Calculated properties

According to DFT-HSE06, Rb2BaO2 (space group P-3m1) has a calculated least direct gap of 2.83 eV.

At the DFT-PBE level, AlSF (space group P-6m2) shows a formation energy of -1.9 eV/atom.

At the r2SCAN+rVV10 level, potassium nitrite (KNO₂) (space group Cm) shows a lowest optical vibration at Γ of 88 cm⁻¹ and a highest vibration at Γ, with the longitudinal shift of 1362 cm⁻¹.

At the DFT-r2SCAN level, Ta2MoH2 (space group C2) shows a density of 13.48 g/cm³, a cohesive energy of 5.37 eV/atom and a states at Fermi level of 0.29 per eV per atom.

At the DFT-r2SCAN level, Zn₄CuPS₃ (space group R3m) shows a formation energy of -0.7 eV/atom.

At the DFT-r2SCAN level, CaScB4C2 (space group Immm) shows a volume of 11 Å³/atom.

At the DFT (LDA) level, Ag₄Y (space group I4/m) shows a density of 9.65 g/cm³ and a states at Fermi level of 0.34 per eV per atom.

At the a calculation of effective masses (r2SCAN on HSE06+D3's structure, without spin-orbit coupling) level, 3R-zirconium dichloride shows a hole mass in the lightest direction of 0.45 mₑ, a density-of-states mass of the holes of 3.30 mₑ, a holes' distance to the next band at their edge of 3.00 eV and a holes' least distance to the next band, among the states near their edge of 3.00 eV.

At the r2SCAN+rVV10 level, HgP₂Br₂ (space group P2₁) shows a calculated band gap of 0.5 eV.

At the DFT-r2SCAN level, Ta2N (space group P-3m1) shows a width of the hyperbolic range of photon energy of 0.00 eV, a chroma C* of 6, a lightness L* of 79, a redness a* of 2, a yellowness b* of 6 and a least plasma energy over polarisations of 5.72 eV.

According to DFT-PBEsol, Ga2S3 (space group Imm2) has a formation energy of -0.7 eV/atom. In the lab, Ga2S3 (Cc) shows a formation enthalpy of -122.8 kcal/mol (298 K).

At the DFT-r2SCAN level, Rh₄CaSr (space group F-43m) shows a formation energy of -0.3 eV/atom.

At the DFT-PBE level, Cd₂MgY₂ (space group I4/mmm) shows a formation energy of -0.2 eV/atom.

According to the Bethe-Salpeter equation (on r2SCAN's bands), CsAsS₂O₈ (space group P1) has a binding energy of the lowest singlet exciton by the Bethe-Salpeter equation of 1.445 eV, a height of the first bright exciton above the lowest singlet of 0.000 meV, a total oscillator strength of the first bright exciton of 2.43 per nm³ and a height of the lowest singlet exciton above the lowest triplet of 861.3 meV.

At the DFT-HSE06 level, ZnRb₄SbCl₃ (space group P6₃/mmc) shows a calculated least direct gap of 1.27 eV, a calculated band gap with spin-orbit coupling of 1.06 eV, a density of 3.29 g/cm³ and an energy above competing phases of 2 meV/atom.

At the r2SCAN+rVV10 level, potassium hexafluoroarsenate (KAsF₆) (space group P3m1) shows a density of 3.10 g/cm³ and an energy above competing phases of 27 meV/atom.

According to DFT-HSE06, GaRbF₄ (space group P4/mbm) has a calculated band gap of 8.0 eV.

According to a learned potential, quasi-harmonic to first order, on a structure that the potential relaxed and DFT didn't, NiSi3P4 (space group I-42m) has a thermal expansion along c at 300 K by a learned potential of 3.8 10⁻⁶/K.

According to DFT-HSE06, carbon nitride (C₃N₄) (space group P-6m2) has a calculated least direct gap of 2.85 eV.

According to DFT-r2SCAN, Cu₆NiH₂ (space group R-3m) has a net magnetic moment of 0.0 μB/atom.

At the r2SCAN, averaged at 300 K level, KCrHfS4 (space group P2/m) shows a mean hole mass of 0.84 mₑ.

According to r2SCAN+rVV10, In₂AgTe₃I (space group P1) has a hole mass in the heaviest direction of 3.25 mₑ, a holes' distance to the next band at their edge of 0.13 eV, an electrons' least distance to the next band, among the states near their edge of 0.68 eV, a holes' least distance to the next band, among the states near their edge of 0.08 eV, a distance from the electrons' edge to the other spin's of 0.00 eV and a distance from the holes' edge to the other spin's of 0.00 eV.

At the DFT-HSE06 level, copper indium telluride (CuInTe₂) (space group I-42d) shows a calculated least direct gap of 1.04 eV, a density of 5.89 g/cm³ and an energy above competing phases of -78 meV/atom. Experiment gives it a band gap of 0.95 eV and a density of 6.02 g/cm³ (chalcopyrite).

According to DFT-r2SCAN, RbAu5 (space group P6/mmm) has a net magnetic moment of 0.0 μB/atom.